elpasolite AlH6K2Li by r²SCAN → static dielectric constant 9.0
vacancy-ordered double perovskite Rb2SnCl6 [Fm-3m], +2% uniaxial strain along [001] by r²SCAN → static dielectric constant 6.6
HP-Bi2O3 [P31c], +1.6% biaxial strain in the (0001) plane, other dimensions held by PBEsol → static dielectric constant 43.4; vs expt.: unstrained Bi2O3 (P21/c): static permittivity 18.2 (298 K, at 2 MHz)
Br2Cl4Rb2Sn [I4/mmm] by PBEsol → static dielectric constant 8.9
Cd2HfO6Sn [R3] by PBEsol → static dielectric constant 21.2
O6P2Sr [P-31m] by r2SCAN+D4 → static dielectric constant 9.0
zinc-blende AlP, +3.6% strain along the [111] axis, no transverse cell relaxation by LDA → static dielectric constant 10.8; vs expt.: unstrained AlP (F-43m): static permittivity 9.8 (compilation)
HfZr2SiO8 [P-42m] by PBEsol → static dielectric constant 19.8
Ba2O6SnZr [Fm-3m] by r²SCAN → static dielectric constant 24.2
CdNa2O4Ti [I-4] by PBEsol → static dielectric constant 7.2
LaNaOS [P4/nmm] by PBEsol → static dielectric constant 21.2
K2SnSrTe4 [I-42m], uniaxial strain ∥ [100]: +0.75% by r²SCAN → static dielectric constant 10.4
delafossite YCuO2 [R-3m], +2% uniaxial strain along [11-20] by PBEsol → static dielectric constant 11.4
Cd2MgSeTe2 [Imm2] by PBEsol (remark: doubtful) → static dielectric constant 10.4
Li2BaSrP2 [P-3m1] by N12 (remark: doubtful) → static dielectric constant 30.2
B3 BeS, at a pressure of 4.5 GPa by LDA → static dielectric constant 7.0
Rb2ScSe4Y [P2/m] by PBEsol → static dielectric constant 14.3
SrBa3S4 [R-3m], on the lattice of SrPb3S4 by r²SCAN → static dielectric constant 10.3
10H-SiC [P3m1], +0.5% biaxial strain in the (10-10) plane by PBEsol → static dielectric constant 10.7; vs expt.: unstrained SiC (4H, P63mc): static permittivity 9.7 (300 K)
BaFNaS [P4/nmm], uniaxial strain ∥ [001]: +1.2% by r²SCAN → static dielectric constant 10.9
GaLi2Te4Tl [I-4], uniaxial strain ∥ [001]: -2% by PBEsol (remark: doubtful) → static dielectric constant 12.7
GeMg4Se5 [I4/m], under biaxial strain of +1% in the (001) plane by PBEsol → static dielectric constant 54.5
ClI3MgRb2 [Immm] by PBEsol → static dielectric constant 10.7
B2NP [Pmc21] by PBEsol (remark: doubtful) → static dielectric constant 10.9